Calculated properties

Calculations on NaSrAt<sub>3</sub> (P6<sub>3</sub>/mmc) (at 3 GPa) with r2SCAN meta-GGA yield a volume of 44.1 Å^3/atom.

With PET-OMat-S (machine-learned potential), we obtain for Hg5Sn3Se8 (R-3m) a volume of 25.6 Å^3/atom.

With HISS, we obtain for YTlSe<sub>2</sub> (R-3m) a volume of 29.0 Å^3/atom.

Calculations on orthorhombic copper germanium selenide with WC yield a volume of 21.7 Å^3/atom. Measurements on Cu2GeSe3 (Cc) find a volume of 21.48 Å³/atom (293 K, diffraction).

Calculations on ordered In<sub>0.25</sub>Al<sub>0.75</sub>As<sub>0.5</sub>Sb<sub>0.5</sub> (R3m) (+3% biaxial strain in the (0001) plane) with PET-OMAD-S (machine-learned potential) yield a volume of 28.5 Å^3/atom.

With r2SCAN meta-GGA, we obtain for Fr<sub>2</sub>Na<sub>3</sub>I<sub>2</sub>Br<sub>3</sub> (C2/m) a volume of 39.6 Å^3/atom.

With PBEsol+U, we obtain for DyRh2PtB (P4/mmm) a volume of 14.6 Å^3/atom.

Calculations on In<sub>2</sub>GaAl<sub>3</sub>As<sub>6</sub> (P-4m2) with DFT-LDA yield a volume of 23.9 Å^3/atom.

Calculations on wakefieldite (yttrium vanadate) with SG4 yield a volume of 13.2 Å^3/atom. In experiments on it, the volume is 13.28 Å³/atom (diffraction).

Calculations on Cu2ZnSnS4 (P-42m) with r2SCAN meta-GGA yield a volume of 19.8 Å^3/atom. When Cu2ZnSnS4 (I-4) is measured, the volume is 20.02 Å³/atom (293 K, diffraction).

Calculations on Ca<sub>4</sub>GeP (P4/mmm) with HSE06 hybrid DFT yield a volume of 28.7 Å^3/atom.

Calculations on ordered In<sub>0.4</sub>Al<sub>0.6</sub>As<sub>0.6</sub>P<sub>0.4</sub> (R3m) (+0.5% biaxial strain in the (0001) plane) with SevenNet-l3i5 (machine-learned potential) yield a volume of 25.0 Å^3/atom.